* Si3GeCSn [Cm]: PET-OMat-S (machine-learned potential) atomic volume 19.2 Å3/atom
* tetragonal calcium titanate perovskite: rigid-ion Morse (force field) atomic volume 11.3 Å3/atom [observed: volume = 11.76 Å³/atom (298 K, diffraction)]
* Ba2LaRuO6 [R-3]: GGA-PBEsol atomic volume 15.4 Å3/atom [observed: Ba2LaRuO6 (P-1): volume = 15.59 Å³/atom (diffraction)]
* NbMo2S6 [Cm]: PBE+D3(BJ) atomic volume 17.3 Å3/atom